## (110)-oriented Co1 Cu1 Pt2 surface (P4/mmm), film thickness 7.6 Å
EAM (force field) results
surface formation energy: 2.51 J/m²

## (100)-oriented Ge2 La1 Mn1 Nb1 surface (I4̄m2), film thickness 4.0 Å
BEEF-vdW results
remark: doubtful: it includes the strain energy of another functional's geometry
surface formation energy: 1.52 J/m²

## Au1 Ni4 Yb1 (F4̄3m), neutral Ni vacancy, 24-atom supercell, referenced to the pure elements
r²SCAN results
remark: doubtful: it includes the strain energy of another functional's geometry
ΔEf: 1.04 eV

## ordered Cd₀.₇₅Zn₀.₂₅Se (P4̄3m), substitutional Li impurity at the Zn site, on 1 of 4 sublattice sites
rMS-RPBEl results
remark: doubtful: it includes the strain energy of another functional's geometry
ΔE_sub: 0.02 eV

## C8 Mo1 Si3 Ta4 (P3m1), neutral C vacancy (site 1 of 8), 48-atom supercell, referenced to the pure elements
PET-OMat-S (machine-learned potential) results
ΔEf: 1.65 eV

## C1 Ge3 Te4 Y8 (R3̄m), substitutional Sb impurity at the Ge site, on 1 of 6 sublattice sites
PET-OMAD-S (machine-learned potential) results
ΔE_sub: -0.49 eV

## In3Ga2P2Sb3 (C2), Zn substituting for Ga, 1 in 6
optPBE-vdW results
remark: doubtful: it includes the strain energy of another functional's geometry
ΔE_sub: 0.52 eV

## Hf1 S2 (R3̄m), freestanding sheet, 1 layer thick
mTASK results
calculated minimum direct band gap: 3.116 eV

## Ti3Pt2Ga (P4/mmm), neutral Pt vacancy, 24-atom cell
r²SCAN results
density of states within about 0.4 eV of the Fermi energy: 0.944 states/eV per atom

## GaAl3PAs3 (Amm2), Ge substituting for As (next to 4 Al), 1 in 18
LDA results
remark: doubtful: it includes the strain energy of another functional's geometry
ΔE_sub: 1.95 eV

## Mn5Ga6 (Immm)
HSE12 results
net magnetic moment μ: 1.70 μB/atom

## (100)-oriented Ir1 Mg1 Zn2 surface (I4̄m2), film thickness 3.8 Å
TM results
work function φ: 3.63 eV

## Re1 S4 W1, freestanding sheet
HSE06 results
calculated largest eigenvalue gap in the neighborhood of the Fermi level: 0.722 eV
calculated energy of the lowest unoccupied state relative to the highest occupied state: 0.543 eV

## delafossite CuAlO2 (R-3m), (11-20) surface, 10.0 Å film
PET-OMat-S (machine-learned potential) results
surface formation energy: 1.31 J/m²

## (100)-oriented As1 Sr2 surface (I4/mmm), film thickness 4.8 Å
HSEsol results
remark: doubtful: the gap is so narrow that the bands may be crossed or inverted
calculated minimum direct band gap: 0.621 eV

## (010)-oriented Rh1 Sn1 Y2 surface (P2₁/m), film thickness 7.7 Å
r²SCAN results
density of states within about 0.2 eV of the Fermi energy: 0.662 states/eV per atom

## (110)-oriented Ru1 Ta2 surface (P4/mmm), film thickness 9.0 Å
BEEF-vdW results
work function φ: 4.71 eV

## FePt3Ni3 (R3m)
EAM (force field) results
B0: 184 GPa

## Cu1 F11 Na1 Zr2 (P1̄), neutral F vacancy (site 3 of 6), cell size N_atoms = 30
PBEsol results
M_tot per cell: 1 Bohr magnetons
largest atomic spin magnetic moment: 0.466 Bohr magnetons

## Co4 Ni1 Pd2 Pt3 (P4/mmm)
r²SCAN results
formation energy from the elements: -0.07 eV atom⁻¹

## Au4 In2 La1 Sc1 (R3̄m), substitutional Ag impurity at the Au site (14-fold site), on 1 of 16 sublattice sites
PBEsol results
density of states within about 0.4 eV of the Fermi energy: 0.444 states/eV per atom

## 1T-NbS₂ (P3̄m1), substitutional Br impurity at the S site, on 1 of 18 sublattice sites
SevenNet-l3i5 (machine-learned potential) results
remark: doubtful: it includes the strain energy of another functional's geometry
ΔE_sub: -0.30 eV

## Nb3 Te1 (Pm3̄n), substitutional Br impurity at the Te site, on 1 of 16 sublattice sites
MACE-MPA-0 (machine-learned potential) results
ΔE_sub: 2.64 eV

## 6R-CaSi₂ (R3̄m)
MACE-MPA-0 (machine-learned potential) results
cell volume per atom: 21.6 Å^3/atom
measured: CaSi2 (P-3m1): volume = 22.25 Å³/atom (diffraction)